Crystal  Space group  System  Method  Mean atomic volume [A^3/atom]  experimental value
tetragonal C₂TaZr  P4/mmm  -  DFT (r2SCAN)  12.0  -
tetragonal AlAs₃Ga₂  I4̄m2  -  DFT (PBEsol)  22.8  -
L12 Pd₃Ti  -  -  DFT (PBEsol)  14.5  volume 13.94 Å³/atom (diffraction)
δ-AuSn  -  +3% biaxial strain in the (11-20) plane  DFT (PBE)  24.4  unstrained AuSn (P63/mmc): volume 22.35 Å³/atom (diffraction)
CaC2-type C₂Y  -  -  DFT (r2SCAN)  13.9  volume 13.95 Å³/atom (diffraction)
ScAl2N3  I-4m2  -  DFT (r2SCAN)  11.7  -
Ge  -  +0.75% biaxial strain in the (001) plane  LAK  24.5  unstrained Ge (Fd-3m): volume 22.63 Å³/atom (diffraction)
orthorhombic AlN₄Sc₂Y  Cmmm  -  DFT (PBEsol)  11.3  -
SiGe  P-3m1  +1.2% uniaxial strain along [0001]  DFT (r2SCAN)  21.5  -
CuAu-ordered GaInP₂  -  -1.5% biaxial strain in the (001) plane  PET-OMat-S+D3(BJ) (machine-learned potential)  22.4  -
MoPt2-type Pt₂W  -  -  DFT (PBEsol)  15.0  -
Pd  -  +2.25% biaxial strain in the (001) plane  EAM (force field)  14.9  unstrained Pd (Fm-3m): volume 14.75 Å³/atom (diffraction)
cubic BaCd  Pm3̄m  -  rSCAN  38.3  -
LiMgPdCd  F-43m  -  DFT (PBE)  17.2  -
wurtzite CSi  -  -1.6% biaxial strain in the (11-20) plane  PBE+D4  10.0  unstrained CSi (P63mc): volume 10.34 Å³/atom (diffraction)
δ-HfN  -  at 20 GPa  DFT (r2SCAN)  10.9  HfN (Fm-3m) at ambient pressure: volume 11.53 Å³/atom (diffraction)
Pb2CdSTe2  P-3m1  -  DFT-LDA  27.6  -
trigonal Al₂InN₃  P3m1  -  DFT (PBEsol)  12.1  -
tetragonal Al₂GaP₃  I4̄m2  -0.8% uniaxial strain along [001]  PET-OMat-S (machine-learned potential)  20.8  -
defect chalcopyrite Ga₂Te₄Zn  -  -  DFT (PBEsol)  29.6  -
rhombohedral AlInN₂  R3m  +1.6% biaxial strain in the (0001) plane  PET-OMAD-S (machine-learned potential)  13.2  -
body-centered cubic K  -  +2% uniaxial strain along [110]  DFT (PBEsol)  70.9  unstrained K (Im-3m): volume 72.23 Å³/atom (78 K, diffraction)
tetragonal Ag₂Sn₂Sr  I4/mmm  -  DFT (r2SCAN)  25.6  volume 25.58 Å³/atom (diffraction)
zinc-blende BP  F-43m  -  DFT (PBE)  11.8  volume 11.68 Å³/atom (diffraction)
tetragonal AlCo₂Nb  P4/mmm  -  DFT (PBEsol)  12.5  -
trigonal AlB₃P₄  P3m1  -  GFN1-xTB (tight binding)  14.2  -
trigonal MgO₂Zn  P3m1  -  revPBE  12.7  -
rosiaite (O₆PbSb₂)  -  -  DFT (r2SCAN)  14.7  volume 14.49 Å³/atom (diffraction)
AlB2-type B₂V  -  at 5 GPa  DFT-LDA  7.4  B2V (P6/mmm) at ambient pressure: volume 7.82 Å³/atom (diffraction)
tetragonal HgSeTe₂Zn₂  I4̄m2  -  DFT (PBEsol)  28.0  -
trigonal CNb₂  P3̄m1  -  DFT (r2SCAN)  14.1  -
LaRhSi3  I4mm  -  PET-OMat-S (machine-learned potential)  18.1  -